La2MoN4Ti (P-6m2, #187)
functional: GGA-PBE
density of states within about 0.2 eV of the Fermi energy: 0.262 states/eV per atom

PtSi4 (P4/nbm, #125), -1.5% strain applied along the [100] axis
functional: MACE-MPA-0 (machine-learned potential)
energy relative to the unstrained structure: 1.571 meV per atom
axial stress under uniaxial loading (tensile positive): -2.149 GPa

BrCo2P (R3m, #160)
functional: GGA-PBE
density ρ: 5.297 g/cm3
mean distance to the closest neighbouring atom: 2.214 angstrom
cell length a: 3.637 angstrom
c-axis length: 18.78 angstrom
avg. 1NN shell distance (Co site): 2.202 angstrom

TiSiO4 (F-43m)
functional: r²SCAN
remark: doubtful
harmonic mean of the directional hole effective masses: 1.654 m_e

Lu3In2As5 (C2/m)
functional: SevenNet-l3i5 (machine-learned potential)
enthalpy of formation: -0.83 eV per atom

Sc3GaN4 (Pm), on the lattice of In3GaN4
functional: GGA-PBE
wavenumber of the lowest-lying optical phonon at the Brillouin zone centre (negative if imaginary): 132.1 1/cm

tetragonal Si2W (I4/mmm, #139), (001)-plane biaxial strain: -3.6%
functional: r²SCAN
volume: 12.6 Å³/atom
measured: unstrained Si2W (I4/mmm): volume 13.48 Å³/atom (diffraction)

Ga2InLuO6 (P-3m1, #164), (0001)-plane biaxial strain: -1%
functional: PBE+D3
volume: 12.0 Å³/atom

AlInN2 (P3m1, #156), (0001)-plane biaxial strain: +1%
functional: GGA-PBE
harmonic mean of the directional hole effective masses: 0.389 m_e
energy relative to the unstrained structure: 2.460 meV per atom
average in-plane normal stress (+ tensile, − compressive): 2.918 GPa

rock-salt PbSe (Fm-3m, #225)
functional: GGA-PBEsol
bulk modulus: 54 GPa
measured: bulk modulus 54 GPa (clausthalite)

Pb4S2SeTe (Pm, #6)
functional: GW (G0W0 from PBE)
theoretical VBM–CBM gap: 0.64 eV

BrCs2I5Sn (I4mm, #107)
functional: PW91
remark: doubtful: so small a gap may close between the k-points
theoretical VBM–CBM gap: 0.09 eV
measured: BrCs2I5Sn (alloy, Fm-3m): optical gap 1.38 eV (film, UV-vis-NIR absorption edge)

Cl2Co, 2D form, +2.4% equibiaxial in-plane strain
functional: GGA-PBE
largest on-site spin moment: 2.522 μB
energy relative to the unstrained structure: 6.304 meV per atom
mean in-plane 2D stress (positive = tensile): 1.112 N/m

GeO2 (R32, #155)
functional: LDA
Hill shear modulus: 21.08 GPa
aggregate Young's modulus Y (VRH): 55.22 GPa
c11: 60.30 GPa
c12: 21.42 GPa
c13: 44.05 GPa
measured: GeO2 (amorphous, vitreous): Young's modulus 43.3 GPa (298 K); GeO2 (tetragonal, P42/mnm): shear modulus 150 GPa

AuO3S (P2_1/m, #11)
functional: r2SCAN+D4
remark: doubtful
harmonic mean of the directional hole effective masses: 1.701 m_e

Tl2Ga2Se3Te (P3m1), +2.4% uniaxial strain along [11-20]
functional: PBE+D3(BJ)
volume: 28.9 Å³/atom

chalcopyrite MgSb2Si
functional: HSE06@PBE
theoretical VBM–CBM gap: 1.43 eV

Y6ScInN8 (C2/m)
functional: PET-OMat-S (machine-learned potential)
remark: without LO-TO splitting
top zone-centre optical mode: 558 1/cm

HfSnO4 (Cmmm)
functional: GGA-PBEsol
enthalpy of formation: -2.70 eV per atom

Zn2HfSnO6 (R3), +1.6% biaxial strain in the (10-10) plane, other dimensions held
functional: r²SCAN
theoretical lowest direct bandgap: 2.979 eV

PbFCl-type BaFI, +1.6% strain along [100], no Poisson relaxation
functional: GGA-PBEsol
energy relative to the unstrained structure: 1.010 meV per atom
axial stress under uniaxial loading (tensile positive): 0.925 GPa

In2GaAsSb2 (Pmn21)
functional: PET-OMat-S (machine-learned potential)
volume: 31.9 Å³/atom

HfTa2NbSi4 (Pmm2)
functional: GGA-PBE
enthalpy of formation: -0.32 eV per atom

trigonal Te
functional: LDA
bulk modulus: 39 GPa
measured: bulk modulus 23 GPa (298 K, isothermal)